DFT results

compound & symmetry & case & functional & result & measured \\
\hline
CdMn$_{3}$Te$_{4}$ & P$\bar{4}$m2 & - & DFT-r2SCAN & theoretical E$_{gap}$ 2.06 eV & - \\
TaRe2Si & Fm-3m & - & DFT-r2SCAN & formation energy per atom -0.27 eV per atom & - \\
La$_{2}$Co$_{9}$Ni$_{8}$ & R$\bar{3}$m & - & DFT-r2SCAN & formation energy per atom -0.08 eV per atom & - \\
Li$_{3}$Bi (lithium bismuthide) & Pm$\bar{3}$n & - & DFT-PBE & ρ$_{calc}$ 4.93 g/cm^3; E$_{compound}$ − E$_{competing}$ phases 20 meV atom⁻¹; atomization energy per atom 2.36 eV per atom & Li3Bi (cubic, Fm-3m): density 4.98 g/cm³ \\
HfMn$_{6}$Ge$_{6}$ & P6/mmm & - & DFT-r2SCAN & net spin moment 0.00 μB per atom & - \\
Cu2PdCl6 & C2/m & - & r²SCAN+rVV10 & net spin moment 0.00 μB per atom & - \\
WRu$_{3}$Ga$_{2}$ & C2/m & no spin & DFT-r2SCAN & ρ$_{calc}$ 12.41 g/cm^3; atomization energy per atom 5.73 eV per atom; DOS(E$_{F}$) 0.064 per eV per atom & - \\
Cs$_{4}$Cu$_{2}$Fe$_{4}$O$_{9}$ & C2 & - & DFT-r2SCAN & net spin moment 0.00 μB per atom & - \\
BaAg2SiS4 & I-42m & - & r²SCAN+rVV10 & net spin moment 0.00 μB per atom & - \\
CsAlVF$_{6}$ & F$\bar{4}$3m & - & DFT-r2SCAN & ρ$_{calc}$ 4.15 g/cm^3; E$_{compound}$ − E$_{competing}$ phases 131 meV atom⁻¹; atomization energy per atom 4.90 eV per atom & - \\
PtSi2O6 & C2/m & - & r²SCAN+rVV10 & theoretical direct gap E$_{g}$^dir 2.20 eV & - \\
MnCr2O4 & Fd-3m & - & DFT-r2SCAN & theoretical E$_{gap}$ 2.07 eV & band gap 2.5 eV (single crystal, 10 K, optical conductivity onset from reflectivity) \\
NiCuAl$_{2}$ & Cmmm & - & DFT-r2SCAN & formation energy per atom -0.47 eV per atom & - \\
RbTbSe$_{2}$ & R$\bar{3}$m & - & DFT-PBE & formation energy per atom -1.75 eV per atom & - \\
α-Cu3V2O8 & P-1 & - & r²SCAN+U & formation energy per atom -1.64 eV per atom & - \\
LuIrAs & P-62m & - & DFT-r2SCAN & rigidity modulus 68 GPa; E 180 GPa & - \\